DFT results

compound; symmetry; case; theory; remark; result; measured
CaPb2B6O12; No. 148; -; HSE06+BSE; -; "binding energy of the lowest Q = 0 exciton 0.855 eV; refractive index at 589 nm including excitonic effects 1.986"; -
Zn2Ag3F7; No. 139; at 16 GPa; HSE06+BSE; -; "binding energy of the lowest Q = 0 exciton 0.816 eV; optical reflectivity at a wavelength of 589 nm 6.974 %; n at 589 nm 1.718"; -
HfW2O8; P-3m1; +2% biaxial strain in the (0001) plane, other dimensions held; HSE06+BSE; -; "binding energy of the lowest Q = 0 exciton 1.421 eV; lowest optically allowed excitonic transition energy 3.860 eV; refractive index at 589 nm including excitonic effects 2.011"; -
sulfur dioxide; No. 41; +2% strain applied along the [010] axis; G0W0+BSE; -; "binding energy of the lowest Q = 0 exciton 4.155 eV; lowest optically allowed excitonic transition energy 3.518 eV; refractive index at 589 nm including excitonic effects 1.509"; SO2 (Aea2): refractive index 1.48 (film, at 670 nm, 85 K, two-angle laser interferometry)
CClAs; No. 107; at 1.5 GPa; HSE06+BSE; -; binding energy of the lowest Q = 0 exciton 2.224 eV; -
CaB2F8; No. 164; (0001) plane strained biaxially by +1.6%, remaining dimensions unchanged; HSE06+BSE; -; "binding energy of the lowest Q = 0 exciton 1.942 eV; lowest optically allowed excitonic transition energy 8.516 eV; refractive index at 589 nm including excitonic effects 1.405"; unstrained CaB2F8 (Pbca): refractive index 1.36 (single crystal, at 589 nm, middle principal value)
TaZrScO6; No. 102; [001], [110] shear strain component = +2.25%; HSE06+BSE; -; "binding energy of the lowest Q = 0 exciton 0.453 eV; refractive index at 589 nm including excitonic effects 2.287"; -
AgBC4PN3; No. 160; +2.4% strain applied along the [11-20] axis; HSE06+BSE; -; "binding energy of the lowest Q = 0 exciton 2.865 eV; lowest optically allowed excitonic transition energy 3.616 eV"; -
phosphonium bromide; No. 129; -; HSE06+BSE; -; "binding energy of the lowest Q = 0 exciton 0.482 eV; lowest optically allowed excitonic transition energy 4.982 eV; refractive index at 589 nm including excitonic effects 2.139"; -
AlAgSe2O8; No. 12; -; HSE06+BSE; -; "binding energy of the lowest Q = 0 exciton 1.180 eV; refractive index at 589 nm including excitonic effects 1.797"; -
YSbO4; No. 141; -; HSE06+BSE; -; "binding energy of the lowest Q = 0 exciton 0.892 eV; lowest optically allowed excitonic transition energy 3.745 eV; refractive index at 589 nm including excitonic effects 1.987"; -
cubic perovskite potassium manganese chloride; -; (111) plane strained biaxially by -2%; G0W0+BSE; -; "binding energy of the lowest Q = 0 exciton 1.152 eV; lowest optically allowed excitonic transition energy 5.636 eV; refractive index at 589 nm including excitonic effects 1.719"; -
C8H12N4; P-1; -; HSE06+BSE; -; binding energy of the lowest Q = 0 exciton 3.928 eV; -
MgBaSeSO8; No. 146; -; HSE06+BSE; -; "binding energy of the lowest Q = 0 exciton 2.083 eV; lowest optically allowed excitonic transition energy 5.569 eV; refractive index at 589 nm including excitonic effects 1.743"; -
VTaZnO6; No. 8; -; HSE06+BSE; -; "binding energy of the lowest Q = 0 exciton 1.107 eV; lowest optically allowed excitonic transition energy 3.442 eV; refractive index at 589 nm including excitonic effects 2.252"; -
carbon dioxide phase III; -; -1.2% strain applied along the [100] axis; HSE06+BSE; -; "binding energy of the lowest Q = 0 exciton 4.894 eV; refractive index at 589 nm including excitonic effects 1.505"; unstrained CO2 (solid, Pa-3): refractive index 1.41 (at 589 nm)
scheelite strontium tungstate; No. 88; -; G0W0+BSE; -; "binding energy of the lowest Q = 0 exciton 1.806 eV; lowest optically allowed excitonic transition energy 5.658 eV; refractive index at 589 nm including excitonic effects 1.873"; refractive index 1.8678 (scheelite, single crystal, at 808 nm, along c, minimum deviation prism)
C6H4F8N2O6; No. 2; (100) plane strained biaxially by -0.8%; G0W0+BSE; -; "binding energy of the lowest Q = 0 exciton 5.239 eV; lowest optically allowed excitonic transition energy 7.108 eV; refractive index at 589 nm including excitonic effects 1.470"; -
C5H3ClN2O2; No. 1; at 8 GPa; HSE06+BSE; -; "binding energy of the lowest Q = 0 exciton 1.884 eV; lowest optically allowed excitonic transition energy 2.627 eV"; -
C3H12GaN; No. 160; at 6 GPa; HSE06+BSE; -; "binding energy of the lowest Q = 0 exciton 1.336 eV; lowest optically allowed excitonic transition energy 5.583 eV; refractive index at 589 nm including excitonic effects 1.840"; -
lithium niobate-type magnesium titanate; -; +0.75% strain applied along the [1-100] axis; HSE06+BSE; -; "binding energy of the lowest Q = 0 exciton 0.908 eV; lowest optically allowed excitonic transition energy 4.552 eV; refractive index at 589 nm including excitonic effects 2.290"; unstrained MgTiO3 (geikielite (hexagonal), R-3): refractive index 2.19 (mean index)
RbBrI6; R-3m; -; HSE06+BSE; -; "binding energy of the lowest Q = 0 exciton 0.695 eV; lowest optically allowed excitonic transition energy 1.591 eV; absorption edge at α = 10 μm⁻¹ 1.621 eV"; -
CeLi2N2; No. 164; -; HSE06+BSE; doubtful; binding energy of the lowest Q = 0 exciton 0.388 eV; -
NbK2FrO4; No. 121; [110], [001] shear strain component = +3%; HSE06+BSE; -; "binding energy of the lowest Q = 0 exciton 0.819 eV; lowest optically allowed excitonic transition energy 4.254 eV; refractive index at 589 nm including excitonic effects 1.794"; -